Task: estimate the r²SCAN result for Pt₃In₂Cu (P3̄m1, No. 164).
Answer: density 14.49 g cm⁻³, average nearest-neighbor distance 2.681 angstrom, cell parameter a 3.070 angstrom, c 12.34 angstrom and average In-site bond length (12 nearest neighbors) 2.926 angstrom

Task: estimate the r²SCAN result for CuAl₅ (Pmmm, No. 47).
Answer: density 3.637 g cm⁻³, average nearest-neighbor distance 2.714 angstrom, cell parameter a 2.772 angstrom, cell parameter along the b axis 3.907 angstrom, c 8.367 angstrom and average Cu-site bond length (12 nearest neighbors) 2.743 angstrom

Q: What does GGA-PBEsol give for ordered Na₀.₅Li₁.₅SrO₂ (Cm, No. 8)?
A: The density is 3.679 g cm⁻³, the average nearest-neighbor distance is 2.101 angstrom, the cell parameter a is 12.94 angstrom, the cell parameter along the b axis is 3.501 angstrom, the c is 6.321 angstrom and the cell angle beta (conventional cell) is 116.8 degrees.

Task: estimate the HSE result for CoSnF6 (R-3).
Answer: density 4.151 g cm⁻³, average nearest-neighbor distance 1.979 angstrom, cell parameter a 5.418 angstrom, c 13.77 angstrom and average Co-site bond length (4 nearest neighbors) 2.043 angstrom
Measurements on it find a = 5.211, c = 13.933 Å (diffraction).